{"compound": "trigonal AlGaN2", "space_group": "P3m1", "system": "P3m1 order with 50% unlike pairs", "method": "PBEsol", "V/N [A^3/atom]": 10.9}
{"compound": "BaAu2P4", "space_group": "Fddd", "system": "at 6 GPa", "method": "r2SCAN", "V/N [A^3/atom]": 20.8, "lab value": "BaAu2P4 (Fddd) at ambient pressure: volume 22.54 Å³/atom (293 K, diffraction)"}
{"compound": "rhombohedral InGa6N7", "space_group": "R3m", "method": "r2SCAN", "V/N [A^3/atom]": 12.0}
{"compound": "cubic BeIn5O8", "space_group": "F-43m", "method": "PBEsol", "V/N [A^3/atom]": 12.7}
{"compound": "rhombohedral YNi4GaAl2", "space_group": "R-3m", "method": "LDA", "V/N [A^3/atom]": 13.6}
{"compound": "trigonal PbBeZn2S4", "space_group": "P3m1", "method": "HSE06", "V/N [A^3/atom]": 21.2}
{"compound": "tetragonal Ta4FeP", "space_group": "P4/mcc", "method": "r2SCAN", "V/N [A^3/atom]": 15.6}
{"compound": "tetragonal NpCo2Ge2", "space_group": "I4/mmm", "method": "PBEsol", "V/N [A^3/atom]": 15.2}
{"compound": "rhombohedral NbGaO2", "space_group": "R-3m", "method": "r2SCAN", "V/N [A^3/atom]": 12.6}
{"compound": "C3H6N8O", "space_group": "P21/c", "system": "at 2 GPa", "method": "r2SCAN+rVV10", "V/N [A^3/atom]": 8.5, "lab value": "C3H6N8O (P21/c) at ambient pressure: volume 9.62 Å³/atom (116 K, diffraction)"}
{"compound": "cubic KSbF6", "space_group": "Fm-3m", "method": "LDA", "V/N [A^3/atom]": 22.0}
{"compound": "orthorhombic In4GaAs3Sb2", "space_group": "Imm2", "system": "+0.75% biaxial strain in the (010) plane", "method": "PET-OMat-S (machine-learned potential)", "V/N [A^3/atom]": 25.3}
{"compound": "Ba2YAgO4", "space_group": "P4/mmm", "system": "at 10 GPa", "method": "HSE06", "V/N [A^3/atom]": 18.2}
{"compound": "Cd2SeTe", "space_group": "P3m1", "system": "+2% biaxial strain in the (11-20) plane", "method": "r2SCAN", "V/N [A^3/atom]": 32.7}
{"compound": "Ta2Nb5", "space_group": "I4/mmm", "system": "+1% biaxial strain in the (001) plane", "method": "PBEsol", "V/N [A^3/atom]": 17.7}
{"compound": "orthorhombic Sc2TaVO8", "space_group": "Amm2", "method": "PBEsol", "V/N [A^3/atom]": 13.5}